Computed values

We ran r²SCAN+D3(BJ) on niobium diselenide (space group C2/m, #12) (remark: doubtful: the cell's symmetry or starting geometry may have kept it from a lower structure) and found that its mean atomic volume is 21.8 Å3/atom. As measured, NbSe2 (P-6m2) has a volume of 21.56 Å³/atom (diffraction).

When PbS2 (space group P4/nmm) is calculated with AM05, the mean atomic volume is 21.6 Å3/atom.

We ran DFT (PBEsol) on RbCeS₂ (space group R3̄m, #166) (sheared by +4.5% between the [112̄0] and [0001] axes) and found that its maximum local spin moment is 0.913 Bohr magnetons, its strain energy Es is 4.443 meV atom⁻¹ and its shear stress is 1.110 GPa.

We ran r²SCAN+rVV10 on Ge2S3 (space group R-3) and found that its unit-cell parameter a is 6.089 angstrom, its c-axis lattice parameter is 19.69 angstrom, its density ρ is 3.805 g cm⁻³ and its average distance from each atom to its closest neighbor is 2.401 angstrom.

When C5H4N2O3S2 (space group P-1) (-1.2% biaxial strain in the (001) plane) is calculated with HSE06+D3(BJ) (remark: doubtful), the directionally averaged hole effective mass (harmonic mean) is 1.750 m_0.

When NiAg₂CuSn₄ (space group C2/m, #12) is calculated with HISS, the mean atomic volume is 20.3 Å3/atom.

When body-centered cubic niobium is calculated with PET-MAD-S 1.6 (machine-learned potential), the bulk modulus B is 107 GPa. Measurements on it find a bulk modulus of 170 GPa.

We ran HSE06+D3(BJ) on C2H2N4O12 (space group P21/c) (+2.4% biaxial strain in the (010) plane) (remark: doubtful) and found that its electron band mass is 8.02 m_0.

We ran r2SCAN meta-GGA on 2H-cuprous chromite (+1.5% (0001) biaxial strain, out-of-plane dimension fixed) and found that its maximum local spin moment is 2.758 Bohr magnetons. When CuCrO2 (R-3m) is measured, the ordered moment is 2.8 μB (for Cr, give or take 0.2, the largest moment of an elliptical helix, at 5 K, by neutron diffraction, on a single crystal).

We ran rVV10 on C₆H₈In₂O₄ (space group P1̄, #2) and found that its mean atomic volume is 10.8 Å3/atom.

We ran HISS on niobium carbide (space group P6₃/mmc, #194) and found that its isotropic aggregate VS is 4.680 km/s and its Debye temperature from elastic constants is 700.0 K. As measured, NbC (NaCl type, Fm-3m) has a Debye temperature of 637 K (298 K, diffraction, X-ray Debye-Waller factors).

When Zr3PtS8 (space group P-3m1) is calculated with HSE06+D3, the density ρ is 4.571 g cm⁻³, the average distance from each atom to its closest neighbor is 2.509 angstrom, the unit-cell parameter a is 3.620 angstrom, the c-axis lattice parameter is 23.21 angstrom and the mean Zr-site bond distance (CN = 6) is 2.548 angstrom.

We ran DFT-LDA on Cu₅Co₇ (space group P3m1, #156) (remark: doubtful: it includes the strain energy of another functional's geometry) and found that its formation enthalpy is 0.11 eV per atom.

When VAu₄ (space group C2/m, #12) (+2% (100) biaxial strain) is calculated with r2SCAN meta-GGA, the mean atomic volume is 17.2 Å3/atom.

We ran r²SCAN+D3(BJ) on SrIn2O4 (space group I4/mmm) and found that its bulk modulus B is 133 GPa.

When TiMnO₄ (space group P2₁/c, #14) (-2% (001) biaxial strain) is calculated with HSE06 hybrid DFT, the calculated Eg is 2.21 eV.

When DyCuPb (space group P4222) is calculated with DFT (PBEsol), the formation enthalpy is -0.04 eV per atom.

We ran DFT (PBEsol) on CoAuAgSn₂ (space group P3m1, #156) (opposite spins on successive (101̄0) layers) and found that its mean atomic volume is 18.6 Å3/atom.

We ran DD-r²SCANH on C₂H₆Hg (space group P2₁/c, #14) and found that its calculated Eg (direct) is 6.946 eV.

When Rb₃NiO₂ (space group P4₂/mnm, #136) (uniaxial strain ∥ [110]: +1.5%) is calculated with r2SCAN meta-GGA, the mean lateral strain ε_lat is -0.488 %.

When Al3Ga4N4P3 (space group Imm2) is calculated with r2SCAN meta-GGA, the formation enthalpy is -0.58 eV per atom.

When Na₂LiCu₃Si₆ (space group R32, #155) is calculated with PET-OMat-S (machine-learned potential), the frequency of the lowest Γ-point optical mode (negative values denote imaginary frequencies) is -132.8 cm⁻¹.

When Au4Cu3In (space group I4/mmm) (+2.4% uniaxial strain along [100]) is calculated with DFT (PBEsol), the calculated Eg is 0.00 eV.

We ran r2SCAN meta-GGA on Cs₂Lu₂Bi₂S (space group I4/mmm, #139) (uniaxial strain ∥ [100]: +2.4%) and found that its mean atomic volume is 38.6 Å3/atom.

When ScCu₂Si₂ (space group I4/mmm, #139) (pressure: 16 GPa) is calculated with DFT (PBEsol), the power reflection coefficient at 589 nm is 52.92 %, the index of refraction n for 589 nm light is 3.274, the 589 nm extinction coefficient is 3.090, the index of refraction n for 193 nm light is 1.697 and the 193 nm extinction coefficient is 2.379.

We ran LAK on IrCo₂CuAl₄ (space group R3̄m, #166) and found that its N(E) within ~0.2 eV of EF is 0.657 states/eV per atom.

When SnV2S5Te (space group P3m1) (on the lattice of SnMo2S5Te) is calculated with PBEsol+DMFT, the calculated Eg is 0.00 eV.

We ran HISS on C₁₁H₁₇NS₃ (space group P1, #1) (remark: doubtful) and found that its electron band mass is 4.83 m_0.

When In₅Al₃PSb₇ (space group Pmm2, #25) is calculated with r2SCAN meta-GGA, the calculated Eg (direct) is 0.386 eV.

We ran SCAN0 on Ca₄Bi₄O₈IBr₃ (space group Cm, #8) (-1.5% (010) biaxial strain) and found that its calculated Eg is 5.00 eV.

We ran r2SCAN meta-GGA on VCrIr₁₀ (space group Imm2, #44) and found that its formation enthalpy is -0.18 eV per atom.

We ran GAM on Sr5PbTe6 (space group P-31m) and found that its formation enthalpy is -1.15 eV per atom.